Computed values

[GGA-PBE] Re₂MoO₉ [#123], +2.4% biaxial strain in the (001) plane: out-of-plane strain ε⊥ for the (001) orientation = -0.372 %
[Stillinger-Weber (force field)] ordered CdSe₀.₅S₀.₅ [#31], +1.5% biaxial strain in the (001) plane: average volume per atom = 26.7 A^3/atom
[rSCAN] WMoO4 [Cmmm]: D(EF) = 0.298 states/eV per atom
[SCAN] wurtzite magnesia [#186]: total energy with respect to the NaCl-type structure = 115.0 meV per atom
[PET-MAD-S 1.6 (machine-learned potential)] In₂Ga₂AlAs₅ [#160]: lowest zone-centre optic mode frequency (negative when imaginary) = 36.65 cm^-1
[EAM (force field)] Co₂PdNi₃ [#156], -3% biaxial strain in the (0001) plane: E_strain = 25.34 meV per atom, mean in-plane stress σ∥ (positive = tensile) = -12.42 GPa
[r²SCAN] YScSi₂O₇ [#15], C2 order with 33% unlike pairs (remark: doubtful: it includes the strain energy of another functional's geometry): heat of formation = -3.49 eV/atom
[PET-OMAD-S (machine-learned potential)] GaAl₅As₆ [#25], +1% uniaxial strain along [010]: E_strain = 0.678 meV per atom, uniaxial stress σ (positive in tension) = 0.949 GPa
[WC] rhombohedral barium titanium oxide, -1.6% biaxial strain in the (10-10) plane: E_strain = 4.795 meV per atom, mean in-plane stress σ∥ (positive = tensile) = -4.601 GPa
[r²SCAN+SOC] KNaSi₇ [#156]: DOS near EF (about ±0.2 eV) = 0.185 states/eV per atom
[HSE06] manganese ditelluride [#205], on the lattice of RuTe2: maximum site-projected spin moment = 3.952 μB [experimental value: unstrained MnTe2 (Pa-3): ordered moment = 4.28 μB (for Mn, at 4 K)]
[GGA-PBE] BST50 [#123]: average volume per atom = 12.6 A^3/atom
[r²SCAN] Ba₃Zr₂SnO₉ [#25], on the lattice of Ba3Ti2SnO9: directionally averaged hole effective mass (harmonic mean) = 1.330 mₑ
[LDA] AlB₃Sb₄ [#187]: heat of formation = 0.99 eV/atom
[SCAN] LaPb₃ [#221] (remark: doubtful: it includes the strain energy of another functional's geometry): heat of formation = -0.60 eV/atom [experimental value: formation enthalpy = -206 kJ/mol, or -0.533 eV/atom (AuCu3 type, 298 K, calorimetry)]
[PBE0@PBE] HCdOCl [P63mc], +2.4% uniaxial strain along [11-20], other dimensions held: calculated electronic band gap = 4.56 eV
[MACE-MPA-0 (machine-learned potential)] ordered Sn₀.₅Si₀.₅O₂ [#65], -3% biaxial strain in the (100) plane: E_strain = 30.11 meV per atom, mean in-plane stress σ∥ (positive = tensile) = -16.86 GPa
[PET-OMat-S (machine-learned potential)] PbSnS₂ [#166], +1.5% biaxial strain in the (11-20) plane, other dimensions held: E_strain = 4.466 meV per atom, mean in-plane stress σ∥ (positive = tensile) = 1.745 GPa
[rSCAN] cobalt [#225]: average volume per atom = 10.8 A^3/atom [experimental value: volume = 11.13 Å³/atom (291 K, diffraction)]
[GGA-PBEsol] hexagonal molybdenum phosphide, -1% biaxial strain in the (10-10) plane: DOS near EF (about ±0.2 eV) = 0.408 states/eV per atom, mean magnitude of the group velocity on the Fermi surface = 6.001 10⁵ m/s
[r²SCAN] Li5PS4Cl2 [Amm2], +1.5% uniaxial strain along [010], other dimensions held: CBM effective mass = 1.20 mₑ
[GGA-PBEsol] chalcopyrite copper aluminium diselenide: calculated minimum vertical band gap = 0.948 eV [experimental value: band gap = 2.67 eV (chalcopyrite)]
[GGA-PBE] Al3P2As [P3m1]: CBM effective mass = 0.33 mₑ
[LDA] AlBN2 [P3m1], at 4 GPa: average volume per atom = 7.9 A^3/atom
[r²SCAN] B2 TiRu [Pm-3m], at 5 GPa: DOS near EF (about ±0.2 eV) = 0.224 states/eV per atom, mean magnitude of the group velocity on the Fermi surface = 7.649 10⁵ m/s
[MACE-MPA-0 (machine-learned potential)] Sn3Ge5 [P3m1], +0.75% uniaxial strain along [11-20]: E_strain = 0.281 meV per atom, uniaxial stress σ (positive in tension) = 0.430 GPa
[GGA-PBE] LaRu₃Si₂ [#191], at 8 GPa: calculated electronic band gap = 0.00 eV [experimental value: LaRu3Si2 (phase not stated) at ambient pressure: band gap = 0 eV (a metal, no gap)]
[GGA-PBEsol] Nd₂NiSi₃ [#187]: lattice parameter along the a axis = 3.997 angstrom, cell length c = 8.218 angstrom, theoretical density = 6.302 g/cm^3, mean nearest-neighbour distance = 2.556 angstrom
[PET-OMat-S+D3(BJ) (machine-learned potential)] gallium(II) selenide, 2D slab (remark: without LO-TO splitting): highest-frequency Γ mode without LO–TO splitting = 301 cm^-1
[SevenNet-l3i5+D3(BJ) (machine-learned potential)] Zn3ScGaO6 [R3m]: bulk modulus B0 = 151 GPa
[GGA-PBEsol] Al₄Te [#137]: theoretical density = 3.774 g/cm^3, mean nearest-neighbour distance = 2.650 angstrom, lattice parameter along the a axis = 6.085 angstrom, cell length c = 5.597 angstrom, average Al-site bond length (7 nearest neighbors) = 2.990 angstrom
[GGA-PBEsol] ScLuO₃ [#167]: average volume per atom = 12.9 A^3/atom